First-principles data

PBEsol predicts that CdGa2SiAs4 [I-42m] has a computed smallest direct gap of 0.339 eV.
HSE06+D3(BJ) predicts that Se₅TeZr₃ [R3] (-1.5% biaxial strain in the (0001) plane) has a computed smallest direct gap of 1.452 eV.
HSE06 predicts that Al₅As₂Sb₃ [C2] has a computed smallest direct gap of 2.175 eV and a hole mass (harmonic mean over directions) of 0.270 m_e.
HSE06 predicts that MgCd2Zn3S6 [P3m1] (-1% biaxial strain in the (11-20) plane) has a computed smallest direct gap of 2.592 eV, a hole mass (harmonic mean over directions) of 0.644 m_e, an energy relative to the unstrained cell of 1.778 meV/atom and a mean in-plane stress, positive in tension of -1.169 GPa.
HISS predicts that beta-SnSe [Cmcm] (at 2 GPa) has a computed smallest direct gap of 0.748 eV. Experiment gives SnSe (orthorhombic (GeS-type, Pnma)) at ambient pressure a smallest direct gap of 1.07 eV (single crystal, 20 K, photoreflectance).
B1WC gives BaBiCuSe3 [Cmcm] (on the lattice of BaBiCuTe3) a computed smallest direct gap of 1.565 eV.
B3LYP gives AgBa₄GaO₆ [Cmcm] (at 20 GPa) a computed smallest direct gap of 3.719 eV.
DD-r2SCANH gives TlSnSbBr6 [P312] (-2.4% biaxial strain in the (0001) plane) a computed smallest direct gap of 3.325 eV.
HSE06 gives CaO₈Sc₄Sr [P3̄1m] a computed smallest direct gap of 4.904 eV.
HSE06 predicts that Pb4CdS4Te [I4/m] has a computed smallest direct gap of 1.501 eV.
HSE06+D3 predicts that C₆I₆ [P2₁/c] has a computed smallest direct gap of 2.153 eV.
r2SCAN+D3(BJ) predicts that I₂S₂Zr [P1̄] (+1% biaxial strain in the (001) plane) has a computed smallest direct gap of 1.521 eV.
optPBE-vdW predicts that O₄WZn [P1̄] has a computed smallest direct gap of 2.919 eV.
HSE06 gives F₄KLa [P4/mmm] (on the lattice of LaAgF4) a computed smallest direct gap of 9.514 eV.
SCAN0 predicts that Ba2Mg2As2O [I4/mmm] has a computed smallest direct gap of 1.908 eV.
HSE06+D3(BJ) predicts that HfSe₆Sn₂ [C2/m] has a computed smallest direct gap of 1.117 eV.
RS-DDH predicts that O₈V₂Zn₃ [R3̄m] (+2% biaxial strain in the (0001) plane) has a computed smallest direct gap of 5.356 eV. When unstrained O8V2Zn3 (Cmce) is measured, the band gap is 2.96 eV (powder, UV-vis absorption edge with integrating sphere).
rMGGAC predicts that C₁₈H₂₂As₂O₄ [P1̄] has a computed smallest direct gap of 3.214 eV.
HSE06 gives ZnTiO3 [R-3] a computed smallest direct gap of 3.969 eV. In the lab, ZnTiO3 (rhombohedral, R-3) shows an optical gap of 3.28 eV (direct Tauc plot, phase assigned within multiphase powder, diffuse reflectance Tauc plot).
PBEsol+D3 gives N [C222₁] a computed smallest direct gap of 6.803 eV. Experimentally, N2 (Pa-3) has an optical gap of 8.5 eV (film, 6 K, VUV absorption).
HSE06 gives Cs₂F₆GaK [Fm3̄m] a computed smallest direct gap of 8.668 eV.
TASK predicts that C12Cl8N4O2 [C2/m] has a computed smallest direct gap of 1.363 eV.
evGW0@r2SCAN predicts that SiGe5N8 [Pm] (+1.8% shear strain between [001] and [010]) has a computed smallest direct gap of 4.833 eV.
PBE0 predicts that Ba₄Bi₂S [I4/mmm] has a computed smallest direct gap of 1.488 eV.